1. RuGa15Bi8P8 [C2]: r2SCAN+rVV10 V/N 24.8 Å³ per atom
2. BaPbSi2O6 [P21]: HSE06 calculated lowest direct bandgap 4.88 eV
3. YBi2O4Cl [P4/mmm]: r²SCAN calculated band gap Eg 1.87 eV [measured: band gap = 2.5 eV (powder, diffuse reflectance)]
4. MgZn4Te5 [P3m1], interstitial Cu: r2SCAN+rVV10 (remark: may include the filling of a band) binding energy of a single interstitial Cu atom -2.33 eV
5. Gd2CF2 [P-3m1]: r²SCAN elastic shear modulus 68 GPa, elastic modulus (E) 170 GPa
6. Ga2V4O9 [P-3c1]: r²SCAN density ρ 5.43 g/cm³, energy relative to competing phases 37 meV/atom, cohesion energy 5.76 eV/atom
7. CeCu4Al [Cmmm], (001) surface: r²SCAN surface energy σ 1.52 J/m2
8. (02-21) ordered Sn0.9375Ge0.0625S2 surface [R-3m]: r²SCAN surface energy σ 0.40 J/m2
9. (10-2) MgSi surface [P21/m]: r²SCAN E_vac − EF 3.06 eV
10. (111) USbAs surface [P4/nmm]: r2SCAN+rVV10 E_vac − EF 4.14 eV
11. YMgCu4 [F-43m]: r²SCAN average vacancy-set energy 1.29 eV
12. Sr2SiTe2Se2 [P21/m]: r²SCAN net magnetization 0.00 μB per atom